crystal; symmetry; system; observed; functional; remark; result
BaCdOS; P6₃mc; -; -; SevenNet-l3i5 (machine-learned potential); without LO-TO splitting; highest zone-center phonon frequency 486 cm-1
Ge₂LaPdSi; I4mm; -; -; HSE; -; volume 19.4 Å³/atom
CFe₂Ga₂Y; P4/mmm; biaxial ε_∥ = -1.5%, (001) plane; -; r²SCAN; -; "density of states within about 0.2 eV of the Fermi level 0.485 states/eV per atom; energy relative to the unstrained cell 8.111 meV/atom; mean in-plane stress, positive in tension -6.588 GPa"
Co₂GaY₃; P4/mmm; -; -; r²SCAN+rVV10; doubtful; net magnetic moment 0.24 μB/atom
HfW₃; P4/mmm; cell parameters taken from HfNb₃; -; r²SCAN; -; "density of states within about 0.2 eV of the Fermi level 0.967 states/eV per atom; mean Fermi velocity 4.929 10⁵ m/s; Drude plasma energy (mean over directions) 6.448 eV; Drude plasma energy (in the basal plane) 6.468 eV; Drude plasma energy (along c) 6.409 eV; resistivity times mean free path, ρλ (mean over directions) 7.122 10⁻¹⁶ Ω m²"
CuScSe₃Zn; Cm; -; -; r²SCAN; without LO-TO splitting; highest zone-center phonon frequency 293 cm-1
YHgO6I; P312; -; -; MS1; -; formation energy -1.28 eV/atom
Ca₆SeTe₅; C2/m; -; -; AM05; -; hole mass (harmonic mean over directions) 0.332 m_e
Hf₂S₃Te₃V; P3m1; cell parameters taken from Hf₂NbS₃Te₃; -; r²SCAN+rVV10; -; calculated band gap 0.00 eV
BaCuO₂; Cmcm; -; -; r²SCAN; without LO-TO splitting; highest zone-center phonon frequency 570 cm-1
Mg2HgZn2Se5; R3m; +1% uniaxial strain along [11-20]; -; HSE; -; calculated band gap 1.45 eV
Al₂AsIn₃Sb₄; R3m; at p = 0.5 GPa; -; r²SCAN; doubtful: the gap is so narrow that the bands may be crossed or inverted; calculated smallest direct gap 0.031 eV
Al₃S₄SbSe₂; Cm; -; -; GGA-PBEsol; -; "hole mass (harmonic mean over directions) 0.813 m_e; shear modulus (Hill average) 13.43 GPa; Young's modulus (Hill average) 33.93 GPa; Poisson's ratio (Hill average) 0.264; longitudinal speed of sound in a polycrystal 3.622 km/s"
zinc-blende AlN; -; under uniaxial strain of -0.5% in the [111] direction; unstrained AlN (P63mc): volume = 10.43 Å³/atom (diffraction); PBEsol+D3(BJ); -; volume 10.4 Å³/atom
Cl₆CsNa₂Y; R3; -; -; PET-OMAD-S (machine-learned potential); -; "elastic constant C44 7.44 GPa; Poisson's ratio (Hill average) 0.309; longitudinal speed of sound in a polycrystal 3.010 km/s; transverse speed of sound in a polycrystal 1.581 km/s; elastic Debye temperature 170.9 K"
IrLaSr; Cmcm; -; -; GGA-PBEsol; without LO-TO splitting; highest zone-center phonon frequency 130 cm-1
Au₂K₂SSe; Pmc2₁; -; -; r²SCAN; -; static dielectric constant 7.2
Mg2NiAu; Fm-3m; on the lattice of Mg2NiCu; -; GGA-PBEsol; -; "density of states within about 0.2 eV of the Fermi level 0.393 states/eV per atom; mean Fermi velocity 8.563 10⁵ m/s; largest spin moment on one atom 0.000 μB"
Ba₄Ga₅InSi₂; Imm2; -; -; r²SCAN; -; density of states within about 0.4 eV of the Fermi level 0.484 states/eV per atom
InS₂Sc; R3̄m; biaxial ε_∥ = -1%, (0001) plane; -; GGA-PBEsol; -; "energy relative to the unstrained cell 1.653 meV/atom; mean in-plane stress, positive in tension -1.127 GPa"
CdO₃Sr₂; Imm2; biaxial ε_∥ = +1.6%, (001) plane; -; GGA-PBEsol; without LO-TO splitting; highest zone-center phonon frequency 460 cm-1
WIrNiSi3; Pmm2; -; -; r²SCAN; -; volume 15.1 Å³/atom
Pd2Ag3; C2/m; -; -; GGA-PBEsol; -; volume 15.7 Å³/atom
Ge₃Y; Cmcm; under uniaxial strain of -2% in the [010] direction; -; CHGNet 0.3.0 (machine-learned potential); without LO-TO splitting; highest zone-center phonon frequency 181 cm-1
AsLa₂Te; R3̄m; +1% (112̄0) biaxial strain, out-of-plane dimension fixed; -; GGA-PBEsol; -; lowest optical phonon at the zone centre (negative if imaginary) 96.67 cm⁻¹
Cl₂CuK; I4̄2d; -; -; r²SCAN+D4; without LO-TO splitting; highest zone-center phonon frequency 267 cm-1
FeNbNiSi₂; I4̄m2; -; -; MACE-MPA-0 (machine-learned potential); -; "shear modulus (Hill average) 87.06 GPa; Young's modulus (Hill average) 229.3 GPa; elastic constant C11 288.0 GPa; elastic constant C12 149.8 GPa; elastic constant C13 172.2 GPa; elastic constant C33 320.6 GPa"
AsCsO₃; Pmmn; -; -; r²SCAN; -; "density 4.302 g/cm³; mean distance to the nearest neighbour 1.925 Å; lattice constant a 5.517 Å; lattice constant b 6.138 Å; lattice constant c 5.832 Å; mean distance from As to its 3 nearest neighbours 1.637 Å"
Hf5TiS6; P-62m; -; -; HSE; -; density of states within about 0.4 eV of the Fermi level 0.088 states/eV per atom
Mg₂Se₄TeZn₃; Imm2; at p = 4 GPa; -; SevenNet-0 (machine-learned potential); -; volume 24.4 Å³/atom
BaCu3O4; Cmmm; +4.5% uniaxial strain along [001]; -; HSE; doubtful; calculated band gap 2.64 eV
La₂Mg; C2/c; -; -; HSE; -; density of states within about 0.2 eV of the Fermi level 0.889 states/eV per atom